We ran r2SCAN+rVV10 on Ca3SbP (space group C2/m) and found that its volume per atom is 28 Å^3/atom. We ran r²SCAN on YNiSn4 (space group Cmmm) and found that its volume per atom is 23 Å^3/atom. We ran r²SCAN on BaSnRuO6 (space group P-31c) and found that its volume per atom is 16 Å^3/atom. When V2RuSi (space group Ama2) is calculated with r²SCAN, the volume per atom is 13 Å^3/atom. When Ca2Cu3ZnGa4 (space group P-4m2) is calculated with r²SCAN, the volume per atom is 18 Å^3/atom. We ran r²SCAN on K2SnSi6O15 (space group P-1) and found that its volume per atom is 14 Å^3/atom. We ran r²SCAN on NiPt3Zn2 (space group P4/mmm) and found that its volume per atom is 14 Å^3/atom. When Li6CrI8 (space group I4/mmm) is calculated with r2SCAN+U+rVV10, the volume per atom is 28 Å^3/atom. When Ni2Pt3Zn4 (space group C2/m) is calculated with r²SCAN, the volume per atom is 13 Å^3/atom. When CoNi2Pd6 (space group Fmmm) is calculated with r²SCAN, the volume per atom is 14 Å^3/atom. We ran r2SCAN+rVV10 on Ba7InSb2O2 (space group I4/mmm) and found that its volume per atom is 35 Å^3/atom. We ran r²SCAN on LiCd2(SeO3)2(OH) (space group P21/c) and found that its volume per atom is 13 Å^3/atom. When it is measured, the volume is 13.23 Å³/atom (diffraction). We ran r²SCAN on Zr2PtSi (space group Amm2) and found that its volume per atom is 19 Å^3/atom. We ran r2SCAN+U+rVV10 on Sr3MnBr8 (space group C222) and found that its volume per atom is 37 Å^3/atom. When Rb3MnGe2Br9 (space group P-3m1) is calculated with r2SCAN+U+rVV10, the volume per atom is 32 Å^3/atom. We ran r2SCAN+U on V3MoO6 (space group R3) and found that its volume per atom is 11 Å^3/atom. When CsRbLi4As2 (space group Pmm2) is calculated with r2SCAN+rVV10, the volume per atom is 26 Å^3/atom. When Fe5Co6Ir (space group Cmmm) is calculated with r²SCAN, the volume per atom is 12 Å^3/atom. When KBiSn2Br8 (space group P2/m) is calculated with r2SCAN+rVV10, the volume per atom is 36 Å^3/atom. When C12H11ClN2O3 (space group P21) is calculated with r2SCAN+rVV10, the volume per atom is 10 Å^3/atom. When La2MnPt4Sb3 (space group P-4m2) is calculated with r²SCAN, the volume per atom is 22 Å^3/atom. When SrGaS3 (space group P-1) is calculated with r²SCAN, the volume per atom is 24 Å^3/atom. When UNiRuPt (space group Pmmm) is calculated with r²SCAN, the volume per atom is 16 Å^3/atom. When Mo2Pt (space group I41/amd) is calculated with r²SCAN, the volume per atom is 15 Å^3/atom.